| crystal | space group | case | theory | remark | result | experiment |
|---|---|---|---|---|---|---|
| WCr2O6 | Pbcn | - | r2SCAN+U+rVV10 | - | modulus of rigidity 90 GPa; Young's modulus of elasticity 235 GPa | - |
| Ag2B2TeS3 | C2 | - | r²SCAN | - | mean atomic volume 17.8 Å3/atom | - |
| CrSeBr | Pmmn | (001) surface | r2SCAN+rVV10 | - | γ_surf 0.13 J/m2 | - |
| Al2PbS4 | Cccm | - | r2SCAN+rVV10 | - | enthalpy of formation -1.12 eV/atom | - |
| ZrNb2C3 | P-3m1 | spin-orbit: if heavy | r²SCAN | - | r2SCAN square-wire resistivity ρ (w = 8 nm, T = 300 K, any SOC correction included) 42.2 micro-ohm cm | - |
| sulvanite copper tantalum telluride | - | - | an optimally tuned hybrid with spin-orbit coupling | - | computed energy gap 1.93 eV | - |
| SnSiTe2 | Pm | - | r2SCAN+rVV10 | - | computed energy gap 0.17 eV | - |
| InBi3O6 | R-3 | - | r²SCAN | - | mean atomic volume 16.6 Å3/atom | - |
| Ga4CdSb4Se | R3m | - | rev-vdW-DF2 | - | mean atomic volume 29.4 Å3/atom | - |
| zinc blende GeSi | F-43m | - | HSE06 | - | position of the strongest Raman peak above 50 cm⁻¹ (HSE06) 423 cm⁻¹; HSE06 Raman efficiency of the most intense line above 50 cm⁻¹ 8603.2 10⁻⁹ per cm and steradian; sum of HSE06 scattering efficiencies of all Raman peaks above 50 cm⁻¹ excluding longitudinal optical phonons 8603.2 10⁻⁹ per cm and steradian; area of the most intense Raman band as a percentage of the total spectral area (HSE06) 100 % | - |
| IrSnSe | P2_1/c | - | r²SCAN | - | mean atomic volume 20.4 Å3/atom | - |
| AlMg2AgS4 | I-42m | - | HSE06 | - | κL along a at 300 K (HSE06, BTE) 3.87 W/m-K; phononic thermal conductivity κph parallel to the crystallographic b axis at 300 K from the BTE at the HSE06 level 3.87 W/m-K; c-axis κl at T = 300 K obtained by solving the BTE at the HSE06 level 4.16 W/m-K; phonon mean free path at 50% cumulative lattice thermal conductivity at 300 K (BTE, HSE06) 59.9 nm; average lattice thermal conductivity without isotope scattering at 300 K from the Boltzmann transport equation using HSE06 4.01 W/m-K; relative contribution of four-phonon processes to the scattering of heat-carrying modes at 300 K, from the Boltzmann transport equation with HSE06 21.2 % | - |
| Ru2Ir | Cmcm | - | r2SCAN, with independent particles | - | imaginary part of the film's refractive index at 365 nm 4.99; film n at 365 nm 2.81 | - |
| BaCe(PO4)2 (barium cerium(IV) phosphate) | C2/m | - | r2SCAN+rVV10 | - | enthalpy of formation -3.06 eV/atom | - |
| (101)-oriented Li2OHI surface | Pnma | - | r2SCAN+rVV10 | - | ionization potential (IP) 6.47 eV | - |
| GaAs (gallium monoarsenide) | - | - | a model fitted to full electron-phonon transport (PBEsol, on bands fitted to HSE06's, with spin-orbit coupling) | - | peak directionally averaged thermoelectric power factor for holes, predicted by a model fit to full matrix elements 25 μW/(cm K²) | - |
| Al6Co5 | P-3m1 | - | r²SCAN | - | magnetic moment per atom 0.00 μ_B/atom | - |
| (103)-oriented ZnBeGe2As4 surface | I-4 | - | r²SCAN | may be polar | γ_surf 0.89 J/m2 | - |
| Sr2Pt3ZnSi4 | P-4m2 | - | r2SCAN+rVV10 | - | crystallographic density Dx 8.55 g/cc; energy relative to the most stable decomposition products 2 meV/atom; cohesion energy 5.16 eV/atom; electronic density of states at the Fermi level N(EF) 0.36 per eV per atom | - |
| YAlGeO5 | Pbam | - | HSE06 | - | mean atomic volume 10.5 Å3/atom | - |
| Mo5W | Cmmm | - | r²SCAN | - | enthalpy of formation 0.00 eV/atom | - |
| MnCu2Se4 | Imma | - | r²SCAN | - | enthalpy of formation -0.36 eV/atom | - |
| Mn3WO6 | R-3 | gap: HSE06, wavelength: 589, thickness: 500 | r2SCAN with independent particles and HSE06's gap | - | abs. coeff. (589 nm) 0.00 per μm; photovoltaic efficiency limit for an absorber thickness of 500 nm 7.0 %; high-frequency dielectric constant ε∞ in the independent-particle approximation 5.49; Abbe no. 5.9 | - |
| wurtzite zinc(II) sulfide | - | - | HSE06 | - | mean atomic volume 20.0 Å3/atom | volume = 19.81 Å³/atom (diffraction) |